Computed values

[vdW-DF2] AgCs2F5 (P4/mmm, #123), point defect V_Ag^{×}, pure-element reservoirs, 32-atom supercell (remark: doubtful: it includes the strain energy of another functional's geometry): E_form = 4.73 eV
[OFR2] AlScN2 (Pm, #6), point defect V_Al^{×} (site 1 of 4), pure-element reservoirs, 32-atom supercell (remark: doubtful: it includes the strain energy of another functional's geometry): E_form = 8.73 eV
[r²SCAN] AlGaBa (P4/nmm, #129), (100) slab, slab thickness = 6.7 Å: surface energy per unit area = 0.74 J/m2
[r2SCAN-L] Ho2O3 (holmium(III) oxide) (P-3m1, #164) (remark: not the ground state): cell volume per atom = 13.5 Å³ per atom [experiment: Ho2O3 (Ia-3): volume 14.80 Å³/atom (diffraction)]
[vdW-DF3-opt2] Ca5Zn2Al (Fmmm), neutral Zn-on-Al antisite, 32-atom cell, from the pure elements (remark: doubtful: it includes the strain energy of another functional's geometry): E_form = 0.14 eV
[r²SCAN] stishovite (SiO2) (P42/mnm): cell volume per atom = 7.8 Å³ per atom [experiment: volume 7.79 Å³/atom (diffraction)]
[r2SCAN+D3(BJ)] NbTi7N8 (R-3m, #166): N(E) within ~0.4 eV of E_F = 0.406 states/eV per atom
[MACE-MPA-0 (machine-learned potential)] Zr3GeN2 (P63/mmc, #194), point defect N_Ge^{×}, pure-element reservoirs, 36-atom supercell: E_form = 0.14 eV